At the hybrid DFT (HSE06) level, a neutral Au interstitial in Sr2MgAu4Si3 (P-4m2) (40-atom supercell, referenced to the pure elements) (remark: doubtful: it includes the strain energy of another functional's geometry) shows a ΔE_f of 1.74 eV.

According to hybrid DFT (HSE06), Pt substituting for Ir in Ca2IrRh3 (R-3m) (1 in 4) (remark: doubtful: it includes the strain energy of another functional's geometry) has a substitutional energy of -0.98 eV.

According to DFT (r2SCAN), a (101) film of HfPt2 (about 13 Å thick ({301} on the underlying tetragonal axes), with Cu for the outermost Pt) has an E_vac − E_F of 4.28 eV.

According to hybrid DFT (HSE06), a (100) film of LaPdGaAl2 (about 9 Å thick ({100} on the underlying tetragonal axes), with Si for the outermost Al) has a density of electronic states g(E) within roughly 0.2 eV on either side of the Fermi level of 0.386 states/eV per atom.

At the DFT (r2SCAN) level, a neutral Bi vacancy defect (site 1 of 2) in CsRbMg2Bi2 (P4mm) (24-atom host supercell) shows an average nearest-neighbor outward relaxation at the defect site of -0.098 Å and a maximum host-atom displacement of 0.099 Å.

According to LAK, Ag2Te3Mo3O16 (C2) has a calculated maximum bandgap in the neighbourhood of the Fermi energy of 2.224 eV and a calculated energy gap between occupied and unoccupied states of 2.224 eV. In the lab, Ag2Te3Mo3O16 (C2) shows a band gap of 2.85 eV.

According to hybrid DFT (HSE06), Sc substituting for Cu in chalcopyrite CuGaSe2 (I-42d) (1 in 8) has a calculated maximum bandgap in the neighbourhood of the Fermi energy of 1.186 eV and a calculated energy gap between occupied and unoccupied states of 0.000 eV. Measurements on undoped CuGaSe2 (I-42d) find a band gap of 1.7 eV (experimental value quoted from Samanta).

At the DFT (r2SCAN) level, lenaite (AgFeS2) shows a length of lattice vector a of 5.654 Å and a unit-cell edge length c of 10.40 Å. Measurements on AgFeS2 (I-42d) find a = 5.66, c = 10.3 Å (chalcopyrite, 298 K).

At the DFT-LDA level, In substituting for Pb in PbZn3S4 (P-43m) (1 in 4) shows a calculated maximum bandgap in the neighbourhood of the Fermi energy of 0.538 eV and a calculated energy gap between occupied and unoccupied states of 0.000 eV.

At the hybrid DFT (HSE06) level, a Ta-for-Cr substitution in cubic Laves phase NbCr2 (substituted fraction x = 1/16) shows a density of electronic states g(E) within roughly 0.4 eV on either side of the Fermi level of 0.605 states/eV per atom.

At the DSH level, P substituting for Mg in MgAl2O4 (Cmcm) (25% P) shows a calculated maximum bandgap in the neighbourhood of the Fermi energy of 4.270 eV, a calculated energy gap between occupied and unoccupied states of 4.270 eV, a net spin magnetic moment per cell of 1 μB and a highest spin magnetic moment among all atomic sites of 0.256 μB.

At the HISS level, Zr3NbC2N2 (P-6m2) shows a density of electronic states g(E) within roughly 0.2 eV on either side of the Fermi level of 0.299 states/eV per atom.

According to DFT-LDA, a Zn-for-Ga substitution (next to 3 As and 1 P) in Ga3Al3PAs5 (Pmm2) (substituted fraction x = 1/6) has a substitutional energy of 0.83 eV.

According to DFT (r2SCAN), a Zn-for-Cu substitution in SrCu2O3 (Cmmm) (substituted fraction x = 1/12) has a density of electronic states g(E) within roughly 0.4 eV on either side of the Fermi level of 0.287 states/eV per atom.

At the DFT (r2SCAN) level, the (001) facet of TaNiGe (Pnma) (film 7.1 angstroms in thickness) shows an E_vac − E_F of 4.33 eV.

At the DFT (r2SCAN) level, a Ca-for-Sr substitution in Sr2Al3Sn (R-3m) (substituted fraction x = 1/8) shows a length of lattice vector a of 5.778 Å, a unit-cell edge length c of 15.23 Å, a mean distance between the dopant and its 16 nearest neighbours of 3.496 Å and a relative change in volume per atom of -1.053 %.

At the hybrid DFT (HSE06) level, the (010) facet of NaPSe3 (C2/m) (film 15.3 angstroms in thickness) shows a surface energy γ of 0.17 J/m2.

According to DFT (r2SCAN), Pd substituting for Ag in Y4AgIn (P4/mmm) (1 in 4) has a density of electronic states g(E) within roughly 0.4 eV on either side of the Fermi level of 1.118 states/eV per atom.

According to hybrid DFT (HSE06), the (0001) facet of Au (R-3m) (film 21.4 angstroms in thickness) has a calculated bandgap of 0.00 eV. Measurements on bulk Au (Fm-3m) find a band gap of 0 eV (a metal, no gap).

At the DFT (r2SCAN) level, Si substituting for B in BaScB2O6 (R-3) (1 in 8) shows a length of lattice vector a of 5.207 Å, a unit-cell edge length c of 16.91 Å, a mean distance between the dopant and its 3 nearest neighbours of 1.558 Å and a relative change in volume per atom of 1.139 %.

At the BEEF-vdW level, the (110) facet of ZrNi2Sn (Fm-3m) (film 4.4 angstroms in thickness) shows an E_vac − E_F of 4.27 eV.

At the r2SCAN+SOC level, the (100) facet of Nb8Au (I4/mmm) (film 9.7 angstroms in thickness) shows a calculated bandgap of 0.00 eV.

According to DFT (r2SCAN), the (101) facet of BaRuPF (P4/nmm) (film 11.2 angstroms in thickness) has an E_vac − E_F of 3.57 eV.

At the hybrid DFT (HSE06) level, the (010) facet of RbSb (P21/c) (film 7.2 angstroms in thickness) shows a calculated bandgap of 0.51 eV. As measured, bulk RbSb (P212121) has a band gap of 0.88 eV.